At the r²SCAN level, an Al atom occupying a Ga lattice site (site 3 of 3) in monoclinic LaGa$_3$ (C2/m, monoclinic) (1/24 substitution) shows an a-axis length of 11.52 Å, a lattice parameter b of 4.274 Å, a c of 7.305 Å, a mean distance between the dopant and its 5 nearest neighbours of 2.632 Å and a ΔV$_{atom}$/V$_{atom}$ of 0.145 %.

At the r²SCAN level, a Pd atom occupying a Pb lattice site in rock-salt PbTe (Fm-3m, cubic) (1/16 substitution) shows an a-axis length of 6.480 Å, a mean distance between the dopant and its 6 nearest neighbours of 2.951 Å and a ΔV$_{atom}$/V$_{atom}$ of -2.577 %.

According to GGA-PBEsol, a (11-20) film of ZnAlPS (about 13 Å thick (on the ordered crystal's own axes)) has an a-axis length of 6.613 Å, a lattice parameter b of 6.641 Å, a mean nearest-neighbor separation of 2.301 Å and a height difference Δz between the highest and lowest atoms of 12.02 Å.

According to r²SCAN, a Sc atom occupying a Sn lattice site (10-fold site) in hexagonal Pt$_2$Sn$_3$ (P6$_3$/mmc, hexagonal) (16.7% Sc doping) has an a-axis length of 4.352 Å, a c of 13.00 Å, a mean distance between the dopant and its 10 nearest neighbours of 3.021 Å and a ΔV$_{atom}$/V$_{atom}$ of -1.236 %.

According to r²SCAN, a Pd atom occupying an Ir lattice site in A15 Mo$_3$Ir (1/8 substitution) has an a-axis length of 4.968 Å, a mean distance between the dopant and its 12 nearest neighbours of 2.784 Å and a ΔV$_{atom}$/V$_{atom}$ of 0.056 %.

At the GGA-PBEsol level, a W atom occupying an Y lattice site (site 2 of 2) in hexagonal YInO$_3$ (P6$_3$cm, hexagonal) (1/6 substitution) shows an a-axis length of 6.180 Å, a c of 12.47 Å, a mean distance between the dopant and its 7 nearest neighbours of 2.231 Å and a ΔV$_{atom}$/V$_{atom}$ of -0.879 %.

According to r²SCAN, Ta4Cr3 (P6/mmm) has an a-axis length of 4.867 Å and a c of 5.234 Å.

According to r²SCAN, a Ga atom occupying a Co lattice site in orthorhombic CoCu$_6$Al (Pmmm, orthorhombic) (1/4 substitution) has an a-axis length of 3.614 Å, a lattice parameter b of 3.614 Å, a c of 7.265 Å, a mean distance between the dopant and its 12 nearest neighbours of 2.569 Å and a ΔV$_{atom}$/V$_{atom}$ of 0.847 %.

According to r²SCAN, a Zn atom occupying an Au lattice site in tetragonal Pt$_9$AuCu$_2$ (P4/mmm, tetragonal) (1/4 substitution) has an a-axis length of 3.892 Å, a c of 11.72 Å, a mean distance between the dopant and its 12 nearest neighbours of 2.764 Å and a ΔV$_{atom}$/V$_{atom}$ of -0.550 %.

According to r²SCAN, Cs4PtO4 (I4/m) has an a-axis length of 8.580 Å, a c of 5.978 Å, a density ρ of 5.968 g/cm^3, a mean nearest-neighbor separation of 2.310 Å and a shortest interatomic distance d$_{min}$ of 1.945 Å.

According to r²SCAN, rhombohedral Hg$_2$SeTe (R3m, rhombohedral) has an a-axis length of 4.514 Å and a c of 44.16 Å.

At the r²SCAN level, tetragonal SrAgIn$_2$Sn (I4mm, tetragonal) shows an a-axis length of 4.655 Å and a c of 12.48 Å.

At the r²SCAN level, a Cd atom occupying an Al lattice site (13-fold site) in tetragonal Co$_3$CuAl$_4$ (P4/mmm, tetragonal) (1/16 substitution) shows an a-axis length of 2.829 Å, a c of 11.84 Å, a mean distance between the dopant and its 13 nearest neighbours of 2.721 Å and a ΔV$_{atom}$/V$_{atom}$ of 1.750 %.

According to r²SCAN, rhombohedral CaCu$_3$Se$_3$ (R-3, rhombohedral) has an a-axis length of 6.906 Å and a c of 20.58 Å.

According to r²SCAN, Fe substituting for In in delafossite AgInO2 (R-3m) (14.3% Fe) has an a-axis length of 3.231 Å, a c of 18.90 Å, a mean distance between the dopant and its 6 nearest neighbours of 1.960 Å and a ΔV$_{atom}$/V$_{atom}$ of -3.864 %.

At the HSE level, Cs2PoCl2Br4 (I4/mmm) shows an a-axis length of 7.907 Å and a c of 11.18 Å.

According to GGA-PBEsol, P substituting for Se (next to 1 Ba, 3 Sn and 2 Sr) in BaSrSn2Se4 (P2/m) (1 in 16) has an a-axis length of 7.547 Å, a lattice parameter b of 4.364 Å, a c of 7.571 Å, a mean distance between the dopant and its 6 nearest neighbours of 2.984 Å and a ΔV$_{atom}$/V$_{atom}$ of -0.925 %.

According to r²SCAN, a Hf atom occupying a Sb lattice site in tetragonal Cu$_3$SbSe$_4$ (I-42m, tetragonal) (1/4 substitution) has an a-axis length of 5.652 Å, a c of 11.28 Å, a mean distance between the dopant and its 4 nearest neighbours of 2.536 Å and a ΔV$_{atom}$/V$_{atom}$ of -0.515 %.

At the rVV10 level, Sb substituting for Se (site 1 of 3) in SeS (P1) (1 in 12) shows an a-axis length of 4.167 Å, a lattice parameter b of 4.205 Å, a c of 9.846 Å, a mean distance between the dopant and its 2 nearest neighbours of 2.647 Å and a ΔV$_{atom}$/V$_{atom}$ of 0.361 %.

According to r²SCAN, orthorhombic BaSn$_2$F$_5$I (Pmma, orthorhombic) has an a-axis length of 9.256 Å, a lattice parameter b of 4.252 Å and a c of 9.382 Å.

According to r²SCAN, Hf substituting for Y in YScAg4 (P4/mmm) (1 in 4) has an a-axis length of 3.604 Å, a c of 9.020 Å, a mean distance between the dopant and its 10 nearest neighbours of 2.956 Å and a ΔV$_{atom}$/V$_{atom}$ of -1.842 %.

According to r²SCAN, Mg6Bi2N (Fm-3m) has an a-axis length of 9.012 Å.

According to r²SCAN, orthorhombic CsVSe$_3$ (C222$_1$, orthorhombic) has an a-axis length of 7.651 Å, a lattice parameter b of 13.31 Å, a c of 5.750 Å, a density ρ of 4.772 g/cm^3, a mean nearest-neighbor separation of 2.607 Å and a shortest interatomic distance d$_{min}$ of 2.298 Å.

At the r²SCAN level, a Cd atom occupying a Cu lattice site in hexagonal Hf$_3$Cu$_2$Zn$_3$ (P-62m, hexagonal) (1/6 substitution) shows an a-axis length of 6.555 Å, a c of 3.672 Å, a mean distance between the dopant and its 9 nearest neighbours of 2.804 Å and a ΔV$_{atom}$/V$_{atom}$ of 2.456 %.

According to r²SCAN, Ca3Ir2Si4 (C2/m) has an a-axis length of 11.07 Å, a lattice parameter b of 4.144 Å and a c of 8.017 Å.

At the r²SCAN level, monoclinic TiTa$_2$Se$_4$ (C2/m, monoclinic) shows an a-axis length of 14.03 Å, a lattice parameter b of 3.466 Å, a c of 6.314 Å, a density ρ of 8.630 g/cm^3, a mean nearest-neighbor separation of 2.602 Å and an angle between the a and c axes of the conventional cell of 114.6 deg.

According to r²SCAN, tetragonal LaPdGeN (P4/nmm, tetragonal) has an a-axis length of 3.980 Å, a c of 8.869 Å, a density ρ of 7.847 g/cm^3, a mean nearest-neighbor separation of 2.158 Å and an average distance between Pd and its 8 nearest neighbours of 2.646 Å.

At the r²SCAN level, hexagonal CaPt$_3$B (P-6m2, hexagonal) shows an a-axis length of 5.455 Å and a c of 3.005 Å.

Experimentally, TbAg2Si2 (I4/mmm) has a = 4.13, c = 10.722 Å (diffraction). At the GGA-PBEsol level, TbAg2Si2 (I4/mmm) shows an a-axis length of 4.102 Å and a c of 10.65 Å.

At the r²SCAN level, rhombohedral Mg$_4$Au$_2$Zn (R-3m, rhombohedral) shows an a-axis length of 4.574 Å and a c of 22.00 Å.

At the r²SCAN level, rhombohedral In$_4$Al$_4$PAs$_7$ (R3m, rhombohedral) shows an a-axis length of 4.146 Å and a c of 81.39 Å.

According to r²SCAN, Ge substituting for Si (5-fold site) in La2Pt4SnSi3 (C222) (1 in 9) has an a-axis length of 6.255 Å, a lattice parameter b of 6.194 Å, a c of 10.07 Å, a mean distance between the dopant and its 5 nearest neighbours of 2.617 Å and a ΔV$_{atom}$/V$_{atom}$ of 0.776 %.